DFT results

tetragonal carbon diselenide (CSe₂) (P4₂/mnm, No. 136) / r2SCAN+D3(BJ) (remark: doubtful) / conduction-band effective mass 1.13 mₑ
tetragonal LaPbO₂Br (I4mm, No. 107) / GGA-PBEsol / elastic stiffness coefficient c13 17.58 GPa / elastic stiffness coefficient c33 28.18 GPa / elastic stiffness coefficient c44 15.27 GPa / ν_VRH 0.239 / aggregate compressional wave velocity VP 3.013 km/s / aggregate shear-wave velocity VS 1.764 km/s
W2TiS6 (P-6m2) / r2SCAN+D3(BJ) / formation energy per atom -1.12 eV per atom
MnFe3B4 (Cm) / HSE / mean density of states in a window of roughly ±0.4 eV centred on EF 0.250 states/eV per atom / spin polarization near EF -21.03 % / maximum atom-resolved spin moment 2.918 μB
hexagonal Cr-Ru compound CrRu₅ (P6̄2m, No. 189) / PET-OMat-S (machine-learned potential) / formation energy per atom 0.01 eV per atom
triclinic C₁₈H₁₆N₂S₄ (P1̄, No. 2) / r2SCAN+D3(BJ) / conduction-band effective mass 1.04 mₑ
orthorhombic lutetium indium telluride LuInTe₃ (Cmc2₁, No. 36) / HSE06+D3(BJ) (remark: doubtful: it includes the strain energy of another functional's geometry) / formation energy per atom -0.93 eV per atom
CsK2Cr3Te6 (C2/m), spins alternating (100) planes / r²SCAN / maximum atom-resolved spin moment 3.273 μB / energy difference ΔE relative to the ferromagnetically initialised solution 83.97 meV per Cr atom
monoclinic Sc-Zr compound ScZr₅ (Cm, No. 8) / GGA-PBEsol / Debye temperature ΘD from the average sound velocity 314.0 K
2H-SiGe / MACE-MPA-0 (machine-learned potential) (remark: without LO-TO splitting) / top zone-centre optical mode 320 cm⁻¹ [measured: Si0.5Ge0.5 (diamond-type random alloy, Fd-3m): highest zone-centre phonon = 490 cm⁻¹ (film, 300 K, Raman scattering)]
triclinic BaSc₂S₄O₁₂ (P1̄, No. 2) / mBJ / orientationally averaged effective hole mass (harmonic average) 2.474 mₑ
Hf4Ta4TeSe3 (I4mm) / r2SCAN+D3(BJ) / formation energy per atom -0.78 eV per atom
tetragonal Mg-Ti-Ag compound Mg₄TiAg₅ (P4/mmm, No. 123) / GGA-PBEsol / reflectance at 589 nm 68.30 % / 589 nm refractive index 2.021 / k (589 nm) 4.047 / 193 nm refractive index 0.866 / k (193 nm) 1.540
TiNbCu8 (P4/m) / GGA-PBEsol / mean density of states in a window of roughly ±0.2 eV centred on EF 0.605 states/eV per atom
monoclinic vanadium tetraphosphide (VP₄) (C2/c, No. 15), +1.5% biaxial strain parallel to (100), zero out-of-plane strain / PBEsol+DMFT / calculated Eg 0.00 eV
trigonal Sn₂TiS₃Te₃ (P3m1, No. 156), at the lattice parameters of Sn₂ZrS₃Te₃ / HSE12 / calculated Eg 0.00 eV
KLaCl4 (P4/mmm) / PET-MAD-S 1.6 (machine-learned potential) / formation energy per atom -2.63 eV per atom
cubic barium strontium scandium oxide BaSrSc₄O₈ (F4̄3m, No. 216) / GGA-PBEsol / formation energy per atom -3.35 eV per atom
SnGe4Si7 (Cm) / PET-OMat-S (machine-learned potential) / Debye temperature ΘD from the average sound velocity 425.3 K
tetragonal Ta-Ni compound Ta₃Ni₄ (I4/mmm, No. 139), (110) biaxial strain, ε = +0.8% / r²SCAN / mean density of states in a window of roughly ±0.2 eV centred on EF 0.463 states/eV per atom / E_strain 2.346 meV/atom / direction-averaged in-plane stress σip (positive for tension) 3.350 GPa
orthorhombic Li-Al compound Li₂Al (Cmcm, No. 63) / LDA+SOC / mean density of states in a window of roughly ±0.2 eV centred on EF 0.380 states/eV per atom
monoclinic C₁₀H₁₀F₆ClN₂P (C2/m, No. 12), shear strain of +1.5% between the [100] and [010] directions / rVV10 (remark: doubtful) / conduction-band effective mass 3.73 mₑ
trigonal cerium silver gold silicide Ce₂AgAuSi₂ (P3m1, No. 156), under uniaxial strain of -3% in the [11̄00] direction / mBEEF (remark: doubtful: the cells may be in different spin or electronic states, so their differences needn't come from the stated change) / mean density of states in a window of roughly ±0.2 eV centred on EF 0.930 states/eV per atom / spin polarization near EF 84.68 % / maximum atom-resolved spin moment 0.947 μB
orthorhombic In₃Al₃PSb₅ (Pmm2, No. 25) / r²SCAN / reflectance at 589 nm 66.03 % / 589 nm refractive index 3.538 / k (193 nm) 2.346